DFT results

HSE06 hybrid DFT gives MgZr2Rh [P4mm, #99] (+0.5% uniaxial strain along [110]) a lowest zone-center optical phonon frequency (negative if imaginary) of 126.5 cm-1.
DFT (PBEsol) gives L12 Ni3Al (-1% uniaxial strain along [001]) a net magnetization of 0.18 μB/atom. When unstrained Ni3Al (Pm-3m) is measured, the net moment is 0.0563 μB/atom (at a low temperature).
DFT (PBEsol) predicts that Ta2AuAl [P4/mmm, #123] has an E_f of -0.18 eV atom⁻¹.
BLYP gives Na3AuS2 [R-3c, #167] a computed band gap of 2.45 eV.
DFT (PBEsol) predicts that LiMgTlO3 [Imm2] has a polycrystalline shear modulus in the Voigt-Reuss-Hill approximation of 47.12 GPa, an E_Hill of 122.9 GPa, a Poisson's ratio from the Hill-averaged bulk and shear moduli of 0.304, a polycrystalline longitudinal sound velocity of 4.866 km s⁻¹ and a transverse elastic wave velocity in the polycrystal of 2.580 km s⁻¹.
MACE-MPA-0 (machine-learned potential) predicts that Be5MgS4Te2 [P3m1] has a compression modulus of 67 GPa.
DFT (PBEsol) predicts that Ga2AlBP4 [I-42m, #121] (remark: doubtful) has an ε∞ (isotropic average) of 10.47 and a directionally averaged long-wavelength refractive index of 3.236.
MS-B86bl predicts that BaCaF4 [Cmcm, #63] has an electron band mass of 0.67 mₑ.
DFT (PBEsol) predicts that CsRbV2N4 [F-43m, #216] (+2% uniaxial strain along [110]) has a lowest zone-center optical phonon frequency (negative if imaginary) of 19.06 cm-1.
PBEsol on HSE06 bands+SOC predicts that MgGa2GeN4 [I-4, #82] has a μn (directional avg., T = 300 K) of 1267 cm² V⁻¹ s⁻¹, an ab-plane electron mobility μe at T = 300 K of 1284 cm² V⁻¹ s⁻¹, a c-axis electron mobility μn (300 K) of 1232 cm² V⁻¹ s⁻¹, an orientation-averaged mobility of holes at 300 K of 49.90 cm² V⁻¹ s⁻¹, a hole mobility perpendicular to the c axis at 300 K of 52.69 cm² V⁻¹ s⁻¹ and a hole mobility along the c axis at 300 K of 44.32 cm² V⁻¹ s⁻¹.
DFT (PBEsol) gives In2SnSe [I-42d] a polycrystalline shear modulus in the Voigt-Reuss-Hill approximation of 15.64 GPa, an E_Hill of 41.46 GPa, a C11 of 51.05 GPa, a C12 of 34.18 GPa, a C13 of 32.70 GPa and a C33 of 54.83 GPa.
r2SCAN meta-GGA gives AgSn2Te3 [Immm, #71] (+2% uniaxial strain along [010]) a maximum first-shell bond length around silver of 3.140 Å and a ⟨ε⊥⟩ of -0.381 %.